Simulation summary

CoNiGeSi [P2<sub>1</sub>/m, #11], under biaxial strain of +2% in the (010) plane, other dimensions fixed
functional: DFT (PBEsol)
near-Fermi-level density of states (DOS, window half-width ≈ 0.2 eV): 0.395 states/eV per atom
mean in-plane normal stress in the tension-positive convention: 7.365 GPa

ordered Sn<sub>0.25</sub>Ge<sub>0.75</sub> [P-3m1, #164], +1.5% isotropic strain within the (0001) plane
functional: DFT (PBEsol)
lowest ω<sub>opt</sub>(Γ) (< 0 if imaginary): 36.33 cm⁻¹

Ni<sub>3</sub>Al<sub>4</sub> [C2/m, #12]
functional: DFT (PBE)
average volume per atom: 14.5 A^3/atom

ordered ZnSe<sub>0.5</sub>Te<sub>0.5</sub> [P3m1, #156], +2% isotropic strain within the (0001) plane
functional: DFT (PBEsol)
out-of-plane strain normal to (0001): -1.135 %

TiWN<sub>2</sub> [P-6m2, #187], +2% isotropic strain within the (0001) plane
functional: DFT (PBEsol)
average volume per atom: 9.9 A^3/atom

B2 TiRh [Pm-3m, #221]
functional: DFT-LDA
calculated energy gap: 0.00 eV
expt.: TiRh (phase not stated): band gap = 0 eV (a metal, no gap)

ordered Ni<sub>3</sub>Ge<sub>0.5</sub>Si<sub>0.5</sub> [P4/mmm, #123], under biaxial strain of +2% in the (001) plane, other dimensions fixed
functional: DFT (PBE)
remark: doubtful: the average over energy may be far from the value at the Fermi level itself, and can even change the other way
near-Fermi-level density of states (DOS, window half-width ≈ 0.2 eV): 0.490 states/eV per atom

ordered CdSe<sub>0.2</sub>Te<sub>0.8</sub> [I4/mmm, #139], -2% strain applied along the [110] axis
functional: DFT (PBEsol)
near-Fermi-level density of states (DOS, window half-width ≈ 0.2 eV): 0.410 states/eV per atom
strain energy per atom: 3.294 meV/atom
σ (uniaxial, tension positive): -2.082 GPa

Sr<sub>2</sub>HfTiO<sub>6</sub> [Pmm2, #25], -1% strain applied along the [010] axis
functional: DFT (PBEsol)
conduction-band effective mass: 1.51 mₑ

Sn5GeSi4 [R3m], +2% biaxial strain in the (11-20) plane
functional: GFN1-xTB (tight binding)
strain energy per atom: 5.570 meV/atom
mean in-plane normal stress in the tension-positive convention: 1.644 GPa

Pb2RuSnO6 [Pmm2]
functional: DFT (PBE)
density ρ: 8.901 g/cm3
average nearest-neighbour interatomic distance: 2.115 Å
unit-cell parameter a: 4.053 Å
b lattice parameter: 8.266 Å
c-axis length: 4.066 Å
mean bond length between the Ru site and its 5 nearest neighbours: 2.019 Å

In<sub>2</sub>NAs [R3m, #160]
functional: DFT (PBEsol)
remark: doubtful
avg. Fermi velocity v<sub>F</sub>: 3.632 10⁵ m/s

NbWGe<sub>2</sub>Si<sub>2</sub> [Cm, #8]
functional: DFT (r2SCAN)
calculated energy gap: 0.00 eV

Mg<sub>5</sub>Co<sub>9</sub>P<sub>7</sub> [P-6, #174], +2% strain applied along the [0001] axis
functional: revPBE
near-Fermi-level density of states (DOS, window half-width ≈ 0.4 eV): 0.646 states/eV per atom

Sr3MgCoO6 [R-3c], spins ferromagnetic
functional: PBEsol+U
net spin moment: 0.45 μB per atom

RuCuCo [P3m1, #156]
functional: DFT (PBEsol)
calculated energy gap: 0.00 eV

zincblende InN
functional: SCAN
average volume per atom: 15.5 A^3/atom
expt.: InN (P63mc): volume = 15.39 Å³/atom (diffraction)

rocksalt TiC
functional: DFT (PBEsol)
near-Fermi-level density of states (DOS, window half-width ≈ 0.2 eV): 0.150 states/eV per atom
avg. Fermi velocity v<sub>F</sub>: 5.666 10⁵ m/s

cubic perovskite BaSnO<sub>3</sub>
functional: r2SCAN+D3(BJ)
calculated minimum direct energy gap: 2.005 eV
expt.: smallest direct gap = 3.5 eV (cubic perovskite, approximate)

La<sub>2</sub>MnAlO<sub>6</sub> [P4/mmm, #123]
functional: DFT (PBE)
average volume per atom: 11.5 A^3/atom

ordered Sc<sub>0.5</sub>In<sub>0.5</sub>N [P4/mmm, #123], uniaxial ε_[001] = +1%, ε<sub>⊥</sub> = 0
functional: PET-MAD-S 1.6 (machine-learned potential)
strain energy per atom: 1.176 meV/atom
σ (uniaxial, tension positive): 3.081 GPa

Mg<sub>2</sub>CdZn<sub>2</sub>Se<sub>5</sub> [Imm2, #44]
functional: DFT (r2SCAN)
average volume per atom: 25.3 A^3/atom

CdZn5S3Se3 [Cm], -1% biaxial strain in the (001) plane
functional: SevenNet-0 (machine-learned potential)
average volume per atom: 22.6 A^3/atom

Mn<sub>3</sub>OF<sub>5</sub> [P-1, #2], +1.5% isotropic strain within the (001) plane
functional: DFT (PBEsol)
remark: not the ground state
near-Fermi-level density of states (DOS, window half-width ≈ 0.4 eV): 0.182 states/eV per atom
spin polarization near E<sub>F</sub>: 99.87 %
largest on-site spin moment: 4.107 μB
strain energy per atom: 2.677 meV/atom
mean in-plane normal stress in the tension-positive convention: 2.345 GPa